DFT results

## SnSb2Te4 (space group R-3m), +0.75% uniaxial strain along [1-100]
HSE06 results
calculated band gap: 0.48 eV

## UAsTe (space group No. 129), ε_biax = +3% in the (001) plane
HISS results
calculated band gap: 0.00 eV
lab value: unstrained UAsTe (UGeTe type, I4/mmm): band gap 0 eV (metallic, no gap)

## La4GeZrO10 (space group No. 38), in the La4HfZrO10 lattice
HSE06 results
calculated band gap: 4.44 eV

## C12H9NOS2 (space group No. 14), at 2 GPa
DD-r2SCANH results
calculated band gap: 4.12 eV

## CaBiS2Br (space group No. 12)
HSE06 results
calculated band gap: 2.74 eV

## HfTiSi4C6 (space group No. 8)
PBEsol results
calculated band gap: 0.63 eV

## cesium hexafluoromanganate(IV) (Cs2MnF6) (space group No. 164), ε_biax = +2% in the (0001) plane, all other strains zero
PBEsol results
calculated band gap: 2.49 eV

## hR24-tungsten triboride
SCAN+rVV10 results
calculated band gap: 0.00 eV

## C10H4Cl2N2S (space group No. 2), at 1.5 GPa
LDA results
calculated band gap: 1.43 eV

## YCo (space group No. 194)
r2SCAN results
calculated band gap: 0.00 eV

## nickel gallium sulfide (NiGa2S4) (space group No. 12), ε_biax = -3% in the (001) plane
PBEsol+DMFT results
calculated band gap: 0.00 eV
lab value: unstrained NiGa2S4 (trigonal layered, P-3m1): optical gap 1.5 eV (single crystal, reflectance with Kramers-Kronig analysis)

## scandium(III) telluride (Sc2Te3) (space group No. 70)
vdW-DF2 results
calculated band gap: 0.32 eV

## cubic perovskite cesium calcium hydride
HSE06+D3(BJ) results
calculated band gap: 4.32 eV

## KHCl2 (space group No. 166), in the KHBr2 lattice
HSE06 results
calculated band gap: 6.25 eV

## FGT (Fe3GeTe2) (space group No. 194)
OFR2 results
calculated band gap: 0.00 eV

## CuSiPS (space group R3m), on the lattice of CuSiAsS
HSE06 results
calculated band gap: 1.10 eV